DFT results

compound	space group	case	theory	remark	result	experiment
HfTa2TiO8	P2/m	-	r2SCAN	-	energy of formation -3.25 eV per atom	-
Pb3Ti2SnO9	Cm	-4.5% [001] uniaxial strain	PBEsol	-	hole mass (harmonic mean over directions) 0.594 m_e; energy relative to the unstrained cell 17.68 meV/atom; uniaxial stress, positive in tension -9.878 GPa	-
Ru4Cu	I4/m	under +5.4% shear between [100] and [001]	MS-B86bl	-	density of states within about 0.2 eV of the Fermi level 1.157 states/eV per atom	-
SiP2O6F2	P-3	-1.5% equibiaxial strain in (0001)	r²SCAN+D3(BJ)	-	volume 11.0 Å³ per atom	-
PbMgLa2O5	Immm	-	MACE-MPA-0 (machine-learned potential)	-	shear modulus (Hill average) 33.80 GPa; Young's modulus (Hill average) 91.39 GPa; Poisson's ratio (Hill average) 0.352; longitudinal speed of sound in a polycrystal 4.581 km/s; transverse speed of sound in a polycrystal 2.189 km/s; elastic Debye temperature 294.5 K	-
copper(I) dicyanamide	Pnma	-1% equibiaxial strain in (001)	r2SCAN	doubtful	mean electron mass 0.68 electron masses	-
Ti2Ga	Cmcm	under +4.5% shear between [001] and [100]	PBEsol	doubtful: the average over energy may be far from the value at the Fermi level itself, and can even change the other way	density of states within about 0.2 eV of the Fermi level 1.002 states/eV per atom	-
CeCdPO	R-3m	-	BEEF-vdW	-	net moment 0.25 μB per atom	-
Ti2Sn	P63/mmc	-	PBEsol	-	shear modulus (Hill average) 64.81 GPa; Young's modulus (Hill average) 165.9 GPa; elastic constant C11 225.7 GPa; elastic constant C12 111.3 GPa; elastic constant C13 46.75 GPa; elastic constant C33 268.7 GPa	-
BaZn2Bi2	P-3m1	-	r2SCAN	-	volume 31.2 Å³ per atom	-
BeMn2Se2Te	P3m1	-	HSE06	not the ground state	energy of formation -0.85 eV per atom	-
HfPdPb	Pnma	-	PBEsol	-	density of states within about 0.4 eV of the Fermi level 0.538 states/eV per atom	-
HgCd4SeTe4	Cm	under an applied pressure of 4.5 GPa	B1WC	-	calculated band gap 1.19 eV	-
Fe8GaN4	I4/m	-	PBEsol	-	density of states within about 0.4 eV of the Fermi level 0.987 states/eV per atom; spin polarisation near the Fermi level -27.24 %; largest spin moment on one atom 1.364 μB	-
Li2TeI6	R-3	-	optB88-vdW	-	energy of formation -1.02 eV per atom	-
Ca8Bi3PO2	Amm2	-	MACE-MPA-0 (machine-learned potential)	-	shear modulus (Hill average) 29.58 GPa; Young's modulus (Hill average) 72.66 GPa; Poisson's ratio (Hill average) 0.228; longitudinal speed of sound in a polycrystal 4.290 km/s; transverse speed of sound in a polycrystal 2.546 km/s; elastic Debye temperature 282.4 K	-
CrFe3	P6_3/mmc	-	r2SCAN	doubtful: it relaxed to a cell whose proportions differ from the given one's by over 8%	density of states within about 0.2 eV of the Fermi level 0.878 states/eV per atom; spin polarisation near the Fermi level -78.42 %; largest spin moment on one atom 3.326 μB	-
CdHgO2	I-42d	-	r2SCAN	-	volume 17.2 Å³ per atom	CdHgO2 (C2/m): volume = 15.04 Å³/atom (diffraction)
CuZr	Cm	-3% uniaxial strain along [001]	SevenNet-l3i5 (machine-learned potential)	-	volume 17.6 Å³ per atom	-
Sc4GeSe3	P2/c	-3% biaxial strain in the (001) plane	r2SCAN	-	longest distance from Sc to its first shell of neighbours 2.790 Å; strain normal to the (001) plane 2.609 %	-
Ta6FeSb2	P-62m	-	MACE-MPA-0 (machine-learned potential)	-	lowest optical phonon at the zone centre (negative if imaginary) 53.12 cm⁻¹	-
NbW	Amm2	ε = +1.6% along [001], all other strain components zero	r2SCAN	-	density of states within about 0.2 eV of the Fermi level 0.657 states/eV per atom; energy relative to the unstrained cell 3.637 meV/atom; uniaxial stress, positive in tension 4.816 GPa	-
C2H4N4	P21/c	-	GW (G0W0 from HSE06)	-	calculated smallest direct gap 7.779 eV	-
Cr3Co	Pm-3n	-	LDA	-	density of states within about 0.2 eV of the Fermi level 1.690 states/eV per atom; spin polarisation near the Fermi level -2.60 %; largest spin moment on one atom 0.249 μB	-
VMoN2	Pmm2	-	PET-MAD-S 1.6 (machine-learned potential)	-	bulk modulus 288 GPa	-
GeSb4Se7	P-3m1	-	PBE0-1/3	doubtful	calculated band gap 1.22 eV	-
InGa3AsPSb2	I2_12_12_1	-	HSE12s	-	calculated band gap 0.71 eV	-
YMoN3	Ama2	-	DD-r²SCANH	-	calculated smallest direct gap 2.366 eV; median energy of the optical transitions 6.160 eV	-
CoReSe4	Cmmm	-	LDA+U	-	density of states within about 0.2 eV of the Fermi level 0.762 states/eV per atom	-
Ti3Cr2C2N3	I4mm	at 12 GPa	vdW-DF2	-	net moment 0.43 μB per atom	-
C10H6O6	C2/c	under an applied pressure of 6 GPa	HSE06+D3(BJ)	-	calculated band gap 2.99 eV	-
CaB2F8	P-3m1	-	mBEEF	-	mean electron mass 0.86 electron masses	-